At the MACE-MPA-0+D3(BJ) (machine-learned potential) level, Mg2N2O7 (space group C2/m) shows a lowest optical phonon frequency at Γ (imaginary shown as negative) of -600.7 cm^-1. According to GGA-PBE, ordered Ga0.5Al0.5N (space group P3m1) has a lowest optical phonon frequency at Γ (imaginary shown as negative) of 182.8 cm^-1, a one-third of the trace of the high-frequency dielectric tensor of 5.159, a zero-frequency electronic refractive index (directional average) of 2.271 and a birefringence Δn (n_e − n_o) of 0.037. Measurements on Ga0.5Al0.5N (alloy, P63mc) find an electronic permittivity of 4.4 (film, in the basal plane, infrared ellipsometry). According to GGA-PBEsol, ZrHfPb2O6 (space group P4/mmm) (under 9 GPa pressure) has a lowest optical phonon frequency at Γ (imaginary shown as negative) of -132.0 cm^-1. At the SevenNet-l3i5 (machine-learned potential) level, RuZrSr2O6 (space group Pmna) shows a lowest optical phonon frequency at Γ (imaginary shown as negative) of -98.97 cm^-1. According to PET-MAD-S 1.6 (machine-learned potential), ordered Ge2.5Si0.5N4 (space group F-43m) has a lowest optical phonon frequency at Γ (imaginary shown as negative) of 152.8 cm^-1. According to GGA-PBEsol, ordered Hg0.5Zn0.5S (space group P3m1) (under 2 GPa pressure) has a lowest optical phonon frequency at Γ (imaginary shown as negative) of 32.07 cm^-1. According to MACE-MPA-0+D3(BJ) (machine-learned potential), SnAl2BaO6 (space group R32) has a lowest optical phonon frequency at Γ (imaginary shown as negative) of -219.8 cm^-1. According to revPBE+D3(BJ), selenium (space group P3121) (under biaxial strain of +1.2% in the (0001) plane) has a lowest optical phonon frequency at Γ (imaginary shown as negative) of 133.7 cm^-1. According to SevenNet-0 (machine-learned potential), In4La3Li (space group I4mm) has a lowest optical phonon frequency at Γ (imaginary shown as negative) of 34.37 cm^-1. According to MACE-MPA-0 (machine-learned potential), SnGe9 (space group R3m) has a lowest optical phonon frequency at Γ (imaginary shown as negative) of 41.32 cm^-1. At the r²SCAN level, Ga2NP (space group P3m1) (-1.2% uniaxial deformation along [0001]) shows a lowest optical phonon frequency at Γ (imaginary shown as negative) of 93.27 cm^-1. According to GFN1-xTB (tight binding), a two-dimensional crystal of zirconium disulfide (uniaxial strain of +1.5% parallel to the shortest primitive vector) has a lowest optical phonon frequency at Γ (imaginary shown as negative) of 154.9 cm^-1.